According to HSE06, a neutral Y-on-Li antisite (site 2 of 2) in Li2YScSe4 (P2/m) (32-atom cell) has a calculated largest spacing between adjacent energy levels near the Fermi level of 1.774 eV and a calculated E_LUMO − E_HOMO of 0.000 eV.

At the r2SCAN level, the neutral silicon vacancy (V_Si) in ordered Mg0.5Zn1.5SiO4 (C2, No. 5) (28-atom cell) shows a calculated largest spacing between adjacent energy levels near the Fermi level of 1.813 eV and a calculated E_LUMO − E_HOMO of 1.113 eV.

At the RS-DDH level, K4H3F (Pm-3m) shows a calculated largest spacing between adjacent energy levels near the Fermi level of 6.181 eV and a calculated E_LUMO − E_HOMO of 6.181 eV.

At the HSE06 level, Si substituting for N in In6NP5 (P3m1) (1 in 4) shows a calculated largest spacing between adjacent energy levels near the Fermi level of 0.242 eV, a calculated E_LUMO − E_HOMO of 0.242 eV and a maximum site-projected spin moment of 0.295 μB.

At the LDA level, the neutral nitrogen vacancy (V_N) (next to 4 Ga) in Ga5AlN6 (C222, No. 21) (24-atom cell) shows a calculated largest spacing between adjacent energy levels near the Fermi level of 1.760 eV and a calculated E_LUMO − E_HOMO of 0.000 eV.

According to r2SCAN, ordered In0.75Ga0.25P0.5As0.5 (P-4m2, No. 115) has a calculated largest spacing between adjacent energy levels near the Fermi level of 0.635 eV and a calculated E_LUMO − E_HOMO of 0.635 eV.

According to HSE06, the neutral aluminum vacancy (V_Al) in ordered Ga0.75Al0.25As0.875Sb0.125 (Pmm2, No. 25) (32-atom cell) (remark: doubtful) has a calculated largest spacing between adjacent energy levels near the Fermi level of 0.952 eV, a total spin moment per cell of 0.500 μB and a maximum site-projected spin moment of 0.099 μB.

According to r²SCAN+rVV10, 3R-GaSe has a calculated largest spacing between adjacent energy levels near the Fermi level of 1.399 eV and a calculated E_LUMO − E_HOMO of 1.399 eV. Experiment gives GaSe (R3m) a band gap of 2.01 eV (295 K, photoluminescence peak).

According to PBEsol, Se substituting for Cl in a sheet of CoO8Cl2 (1 in 6) (remark: doubtful) has a calculated largest spacing between adjacent energy levels near the Fermi level of 0.982 eV.

According to LAK, NiCO3 (R-3c, No. 167) (remark: not the ground state) has a calculated largest spacing between adjacent energy levels near the Fermi level of 2.852 eV and a calculated E_LUMO − E_HOMO of 2.852 eV.

At the r²SCAN0 level, Mg2GeO4 (I41/amd, No. 141) shows a calculated largest spacing between adjacent energy levels near the Fermi level of 6.455 eV and a calculated E_LUMO − E_HOMO of 6.455 eV. When Mg2GeO4 (spinel, Fd-3m) is measured, the optical gap is 5.1 eV (film, spectroscopic ellipsometry).

According to LDA, a neutral sulfur-on-tin antisite defect (S_Sn) (site 3 of 3) in HfSn3S6Se2 (P3m1, No. 156) (36-atom cell) has a calculated largest spacing between adjacent energy levels near the Fermi level of 0.412 eV and a calculated E_LUMO − E_HOMO of 0.412 eV.

According to r²SCAN+D3(BJ)-ATM, SnGe3O8 (C2) has a calculated largest spacing between adjacent energy levels near the Fermi level of 3.637 eV and a calculated E_LUMO − E_HOMO of 3.637 eV.

According to r2SCAN, GeSb2SeTe3 (Pm, No. 6) has a calculated largest spacing between adjacent energy levels near the Fermi level of 0.343 eV and a calculated E_LUMO − E_HOMO of 0.343 eV.

According to evGW@r²SCAN, Na substituting for Li in LiNbO2 (P63/mmc) (12.5% Na) has a calculated largest spacing between adjacent energy levels near the Fermi level of 2.727 eV and a calculated E_LUMO − E_HOMO of 2.727 eV.

According to DSH, ordered InSe0.75S0.25 (R3m, No. 160) has a calculated largest spacing between adjacent energy levels near the Fermi level of 1.591 eV and a calculated E_LUMO − E_HOMO of 1.591 eV.

At the HSE06 level, Y substituting for Sc (9-fold site) in Sc4N2Te3 (Pnma) (1 in 16) shows a calculated largest spacing between adjacent energy levels near the Fermi level of 1.824 eV and a calculated E_LUMO − E_HOMO of 1.824 eV.

At the HSE06 level, a sulfur-for-selenium substitution (S_Se) (site 4 of 8) in ordered Cd0.5Hg0.125Zn0.375Se (P3m1, No. 156) (1 in 24) shows a calculated largest spacing between adjacent energy levels near the Fermi level of 1.118 eV and a calculated E_LUMO − E_HOMO of 1.118 eV.

At the HSE06 level, Fr2AgGaF6 (Fm-3m, No. 225) shows a calculated largest spacing between adjacent energy levels near the Fermi level of 4.793 eV and a calculated E_LUMO − E_HOMO of 4.793 eV.

At the r²SCAN+D3(BJ) level, an antimony-for-sulfur substitution (Sb_S) (site 5 of 5) in ordered W0.5Mo0.5S1.25Se0.75 (Cm, No. 8) (20% Sb) shows a calculated largest spacing between adjacent energy levels near the Fermi level of 0.503 eV and a calculated E_LUMO − E_HOMO of 0.000 eV.

At the PBEsol level, a neutral K interstitial in KCuC2 (P42/mmc) (32-atom cell) shows a calculated largest spacing between adjacent energy levels near the Fermi level of 1.548 eV and a calculated E_LUMO − E_HOMO of 0.000 eV.

At the r2SCAN level, Sb substituting for P in Cu3PS4 (Pmn21) (1 in 8) shows a calculated largest spacing between adjacent energy levels near the Fermi level of 0.856 eV and a calculated E_LUMO − E_HOMO of 0.856 eV.

At the GW (G₀W₀@r²SCAN) level, AgCd2GaS2Se2 (Cm, No. 8) shows a calculated largest spacing between adjacent energy levels near the Fermi level of 0.786 eV and a calculated E_LUMO − E_HOMO of 0.786 eV.

At the HISS level, ordered Hg0.25Zn0.75S0.75Te0.25 (P3m1, No. 156) shows a calculated largest spacing between adjacent energy levels near the Fermi level of 1.094 eV and a calculated E_LUMO − E_HOMO of 1.094 eV.

At the HSE06 level, W3Se2Te4 (P-6m2, No. 187) shows a calculated largest spacing between adjacent energy levels near the Fermi level of 0.631 eV and a calculated E_LUMO − E_HOMO of 0.631 eV.

According to HSE12s, MgCN2 (I-42d, No. 122) has a calculated largest spacing between adjacent energy levels near the Fermi level of 5.470 eV and a calculated E_LUMO − E_HOMO of 5.470 eV.

At the r²SCAN+D3(BJ)-ATM level, a tellurium-for-antimony substitution (Te_Sb) (site 2 of 2) in ordered Ga0.5Al0.5As0.75Sb0.25 (Cm, No. 8) (1 in 6) (remark: doubtful) shows a calculated largest spacing between adjacent energy levels near the Fermi level of 0.705 eV.

At the PBEsol level, La2NiZnO6 (C2/m, No. 12) shows a calculated largest spacing between adjacent energy levels near the Fermi level of 0.874 eV and a calculated E_LUMO − E_HOMO of 0.874 eV.

According to SOGGA11, Ga4Al2P3As3 (Pm) has a calculated largest spacing between adjacent energy levels near the Fermi level of 0.786 eV and a calculated E_LUMO − E_HOMO of 0.786 eV.

At the r²SCAN+D3(BJ) level, a bromine-for-oxygen substitution (Br_O) (site 1 of 4) in SrAl4O7 (C2/c, No. 15) (1 in 28) shows a calculated largest spacing between adjacent energy levels near the Fermi level of 3.684 eV and a calculated E_LUMO − E_HOMO of 0.000 eV. Experiment gives SrAl4O7 (C2/c) an optical gap of 5.11 eV (powder, doped with 15% Dy3+, combustion synthesis, UV absorption).

According to HSE06, a neutral Se vacancy (next to 1 Cu and 3 In) in CuBiIn4Se8 (R3m) (28-atom cell) has a calculated largest spacing between adjacent energy levels near the Fermi level of 0.870 eV and a calculated E_LUMO − E_HOMO of 0.870 eV.

At the HSE06 level, cotunnite HfO2 (Pnma) shows a calculated largest spacing between adjacent energy levels near the Fermi level of 5.011 eV and a calculated E_LUMO − E_HOMO of 5.011 eV. When HfO2 (monoclinic, P21/c) is measured, the band gap is 5.8 eV.